Calculated properties

Q: What does DD-RSH-CAM give for a mercury atom occupying a gallium lattice site (Hg_Ga) in rhombohedral perovskite GaLaO3 (sublattice concentration 1/6)?
A: The computed widest gap in the density of states around E_F is 3.590 eV, the computed E_LUMO − E_HOMO is 0.000 eV, the total magnetization of the cell is 1 Bohr magnetons and the largest local spin magnetic moment μ_spin is 0.143 Bohr magnetons.
When undoped GaLaO3 (Pnma) is measured, the band gap is 4.4 eV.

Q: What does r2SCAN meta-GGA give for Cu3NbS2Te2 [Cmm2]?
A: The computed widest gap in the density of states around E_F is 1.189 eV and the computed E_LUMO − E_HOMO is 1.189 eV.

Task: estimate the r2SCANh result for Al2In3NP4 [Cm].
Answer: computed widest gap in the density of states around E_F 0.929 eV and computed E_LUMO − E_HOMO 0.929 eV

Q: What does DD-r2SCANH give for an iron atom occupying a manganese lattice site (Fe_Mn) in Cu2MnS4Zr [Fmm2] (sublattice concentration 1/4) (remark: doubtful: the k-mesh, or the interpolation on it, may be too coarse)?
A: The computed widest gap in the density of states around E_F is 1.523 eV and the computed E_LUMO − E_HOMO is 1.523 eV.

Task: estimate the DD-RSH-CAM result for AlFeLa2O6 [C2/m] (remark: not the ground state).
Answer: computed widest gap in the density of states around E_F 5.781 eV, computed E_LUMO − E_HOMO 5.781 eV and largest local spin magnetic moment μ_spin 4.367 Bohr magnetons

Q: What does HSE06 hybrid DFT give for ordered Mg0.125Cd0.875Te [R3m]?
A: The computed widest gap in the density of states around E_F is 1.631 eV and the computed E_LUMO − E_HOMO is 1.631 eV.

Task: estimate the HSE06+D3(BJ) result for a neutral oxygen monovacancy (V_O) (site 4 of 4) in IO2 [P21/c] (24-atom simulation cell).
Answer: computed widest gap in the density of states around E_F 2.433 eV and computed E_LUMO − E_HOMO 2.433 eV

Q: What does HSE06 hybrid DFT give for Cd substituting for Al (site 2 of 3) in Al3P2As [Cmc21] (1 in 36)?
A: The computed widest gap in the density of states around E_F is 2.149 eV and the computed E_LUMO − E_HOMO is 0.000 eV.

Task: estimate the HSE06 hybrid DFT result for Ga substituting for Nb in Nb2O5 [P-1] (1 in 8) (remark: doubtful).
Answer: computed widest gap in the density of states around E_F 2.160 eV
Measurements on Nb2O5 (phase not stated) find a band gap of 3.4 eV (n-type).

Q: What does HSE06 hybrid DFT give for a carbon atom occupying a nitrogen lattice site (C_N) in As2Ga4NSb [I-4] (sublattice concentration 1/4)?
A: The computed widest gap in the density of states around E_F is 0.312 eV and the computed E_LUMO − E_HOMO is 0.000 eV.

Q: What does HISS give for a germanium atom occupying a boron lattice site (Ge_B) in B2O6PtSr [R-3] (25% Ge substitution) (remark: doubtful)?
A: The computed widest gap in the density of states around E_F is 2.449 eV.

Q: What does evGW0@r2SCAN give for Ba2LaNbO6 [C2/m]?
A: The computed widest gap in the density of states around E_F is 4.679 eV and the computed E_LUMO − E_HOMO is 4.679 eV.

Q: What does r2SCAN meta-GGA give for a bromine atom occupying a fluorine lattice site (Br_F) (site 1 of 2) in AgF6Ta [P42/mcm] (sublattice concentration 1/24)?
A: The computed widest gap in the density of states around E_F is 3.251 eV and the computed E_LUMO − E_HOMO is 3.251 eV.

Task: estimate the r2SCAN+rVV10 result for a neutral tin monovacancy (V_Sn) in O4SnSr2 [Pbam] (28-atom simulation cell).
Answer: computed widest gap in the density of states around E_F 1.915 eV and computed E_LUMO − E_HOMO 0.803 eV
Experimentally, undoped O4SnSr2 (Cmce) has an optical gap of 4.6 eV (roughly, at an unstated temperature, by optical absorption).

Task: estimate the GGA-PBEsol result for a chlorine atom occupying a selenium lattice site (Cl_Se) (site 3 of 7) in ordered ZnS0.125Se0.875 [P3m1] (sublattice concentration 1/21).
Answer: computed widest gap in the density of states around E_F 1.089 eV and computed E_LUMO − E_HOMO 0.000 eV

Q: What does DD-RSH-CAM give for MgNiO2 [Pmmm]?
A: The computed widest gap in the density of states around E_F is 5.452 eV, the computed E_LUMO − E_HOMO is 5.452 eV and the largest local spin magnetic moment μ_spin is 1.812 Bohr magnetons.

Task: estimate the HSE06 hybrid DFT result for Si substituting for Sb in Al4Sb3P [P-43m] (1 in 24).
Answer: computed widest gap in the density of states around E_F 1.385 eV and computed E_LUMO − E_HOMO 0.000 eV

Task: estimate the PBE0 result for BrCs2N3 [P4/mbm].
Answer: computed widest gap in the density of states around E_F 5.997 eV and computed E_LUMO − E_HOMO 5.997 eV

Task: estimate the HSE06 hybrid DFT result for a silicon atom occupying a germanium lattice site (Si_Ge) in GeHfO8Ti2 [Pmm2] (sublattice concentration 1/4).
Answer: computed widest gap in the density of states around E_F 3.374 eV and computed E_LUMO − E_HOMO 3.374 eV

Task: estimate the HSE06 hybrid DFT result for an iodine atom occupying a selenium lattice site (I_Se) (site 2 of 2) in Pb7S3Se2Te2 [P1] (sublattice concentration 1/4).
Answer: computed widest gap in the density of states around E_F 0.909 eV and computed E_LUMO − E_HOMO 0.000 eV

Q: What does PBEsol+D3 give for In2S3 [R-3c]?
A: The computed widest gap in the density of states around E_F is 0.342 eV and the computed E_LUMO − E_HOMO is 0.342 eV.
Experimentally, In2S3 (β, I41/amd) has a band gap of 2.1 eV (indirect).

Q: What does HSEsol give for a nickel atom occupying a cobalt lattice site (Ni_Co) in CoCrLi2O4 [P2/m] (sublattice concentration 1/8) (remark: doubtful)?
A: The computed widest gap in the density of states around E_F is 2.139 eV.

Q: What does LDA+U give for a lead atom occupying a lithium lattice site (Pb_Li) (site 1 of 2) in hexagonal LiO (sublattice concentration 1/36)?
A: The computed widest gap in the density of states around E_F is 1.379 eV and the computed E_LUMO − E_HOMO is 0.000 eV.
Experimentally, undoped LiO (P63/mmc) has an optical gap of 3.0 eV (powder, 295 K, UV/Vis diffuse reflectance).

Q: What does HISS give for CdCl6CrRb [P312]?
A: The computed widest gap in the density of states around E_F is 4.854 eV, the computed E_LUMO − E_HOMO is 4.854 eV and the largest local spin magnetic moment μ_spin is 2.894 Bohr magnetons.